Computed values

DFT (PBEsol) gives AgIr₂Cd₃ [P4/mmm, No. 123] a volume of 16.7 Å³ per atom.
hybrid DFT (HSE06) predicts that Pt6SiGe3 [C2/m] (-0.8% uniaxial strain along [100]) has a volume of 15.7 Å³ per atom.
DFT (r2SCAN) predicts that Nb3Sb [Pm-3n] has a volume of 18.4 Å³ per atom. As measured, it has a volume of 18.24 Å³/atom (diffraction).
DFT (PBEsol) predicts that Sn₂Ru [I4/mcm, No. 140] has a volume of 19.2 Å³ per atom. In experiments on Sn2Ru (I4/mcm), the volume is 19.37 Å³/atom (diffraction).
MACE-MPA-0 (machine-learned potential) predicts that M-type yttrium orthotantalate has a volume of 12.7 Å³ per atom. Experiment gives YTaO4 (P2/c) a volume of 12.22 Å³/atom (diffraction).
r2SCAN+D3(BJ) predicts that Sr₅BaSi₂O₁₀ [Fmm2, No. 42] has a volume of 14.5 Å³ per atom.
r2SCAN-L gives Cr₇Mo [I4/mmm, No. 139] a volume of 11.9 Å³ per atom.
r2SCAN+D3(BJ) predicts that ordered Al₀.₂₅Ga₀.₇₅N [I-42m, No. 121] has a volume of 11.0 Å³ per atom.
SevenNet-l3i5+D3(BJ) (machine-learned potential) gives chalcopyrite zinc tin nitride [I-42d, No. 122] a volume of 13.6 Å³ per atom.
PET-OMAD-S (machine-learned potential) gives RhScH₆ [R-3m, No. 166] a volume of 7.1 Å³ per atom.
BLYP predicts that MgO [R-3m] has a volume of 9.8 Å³ per atom. As measured, MgO (Fm-3m) has a volume of 9.44 Å³/atom (diffraction).
optPBE-vdW predicts that Hf2V2CN3 [Cmmm] has a volume of 10.7 Å³ per atom.